Simulation summary

evGW0 from PBE gives PdK2I2Br4 (I4/mmm, No. 139) an Eg^dir (evGW₀) of 1.07 eV.

evGW0 from PBE predicts that Li2SrCaH6 (P4/mmm) has an Eg^dir (evGW₀) of 3.72 eV.

evGW0 from PBE gives TlPdZrLi (F-43m, No. 216) an Eg^dir (evGW₀) of 1.51 eV.

evGW0 from r²SCAN gives Rb2ZrBr6 (Fm-3m) an Eg^dir (evGW₀) of 5.49 eV.

evGW0 from r²SCAN predicts that MoMgO4 (P3_121, No. 152) has an Eg^dir (evGW₀) of 8.22 eV. When MoMgO4 (C2/m) is measured, the band gap is 4.97 eV (single crystal, optical absorption edge).

evGW0 from r²SCAN predicts that Mg2Si (Fm-3m) has an Eg^dir (evGW₀) of 2.70 eV. When Mg2Si (Fm-3m) is measured, the smallest direct gap is 2.27 eV (antifluorite, E0 transition at k = 0, tentative assignment, electroreflectance).

evGW0 from PBE predicts that Ca2NCl (R-3m, No. 166) has an Eg^dir (evGW₀) of 4.35 eV.

evGW0 from r²SCAN gives Bi2Ag3NaO6 (P6_322, No. 182) an Eg^dir (evGW₀) of 2.47 eV.

evGW0 from r²SCAN gives SnSr2 (Pnma, No. 62) an Eg^dir (evGW₀) of 0.80 eV.

evGW0 from r²SCAN predicts that chalcopyrite GaInP2 has an Eg^dir (evGW₀) of 2.08 eV. Measurements on GaInP2 (alloy, F-43m) find a band gap of 1.9 eV (295 K).

evGW0 from PBE predicts that CaP2N4 (I-4, No. 82) has an Eg^dir (evGW₀) of 7.13 eV.

evGW0 from r²SCAN gives SnTl2S3 (P2_1/m, No. 11) an Eg^dir (evGW₀) of 1.45 eV. Measurements on SnTl2S3 (monoclinic, C2/m) find a band gap of 1.44 eV.